Simulation summary

With GFN1-xTB (tight binding), we obtain for InGaP2 in P3m1 a volume per atom of 24.1 Å3/atom.

Calculations on Ge4S2SeTe in Pm with rev-vdW-DF2 yield a volume per atom of 23.5 Å3/atom.

With PBE0@PBE, we obtain for a sheet of HfZrSn4S12 (+2% uniaxial strain along a shortest lattice vector) a calculated band gap of 2.76 eV.

Calculations on vulcanite CuTe with LDA yield a volume per atom of 21.1 Å3/atom. As measured, it has a volume of 21.37 Å³/atom (diffraction).

With PBEsol, we obtain for α-CsCl (remark: without LO-TO splitting) a maximum zone-center phonon frequency (no LO-TO splitting) of 93 1/cm. When CsCl (Pm-3m) is measured, the highest zone-centre phonon is 101 cm⁻¹ (film, far-infrared transmission).

With r2SCAN, we obtain for Pb2SnNbO6 in P4/mmm (remark: doubtful: it includes the strain energy of another functional's geometry) a ΔHf of -1.84 eV/atom.

Calculations on Fe3SbO4F3 in R32 with r2SCAN yield a maximum site-projected spin moment of 3.640 μ_B.

Calculations on high-temperature tetragonal La2NiO4 with vdW-DF2 yield a magnetic moment per atom of 0.15 μB per atom.

With PBE, we obtain for RbAuTe2 in P63/mmc an electronic density of states near the Fermi level (within about 0.2 eV) of 1.015 states/eV per atom.

Calculations on Ca2AuGaO4 in P4/mmm with SevenNet-0 (machine-learned potential) yield a ΔHf of -1.71 eV/atom.

Calculations on Al5GaN6 in P4/mmm with LDA (remark: without LO-TO splitting) yield a maximum zone-center phonon frequency (no LO-TO splitting) of 831 1/cm.

With MACE-MPA-0 (machine-learned potential), we obtain for BiCu in P63/mmc a ΔHf of 0.09 eV/atom.

Calculations on Sr3CaMn4O12 in C2 with r2SCAN yield a maximum site-projected spin moment of 2.880 μ_B.

With r2SCAN, we obtain for LiPdGaCl6 in P-31c a calculated band gap of 0.00 eV.

Calculations on an ultrathin sheet of TaNbSe2S2I4 (in-plane uniaxial ε = +0.75%, ⊥ shortest lattice translation) with PBEsol (remark: doubtful) yield a me* of 0.96 mₑ.

With PBE, we obtain for a sheet of Sb2Te3 (-1.5% biaxial strain in its plane) an EA of 4.19 eV.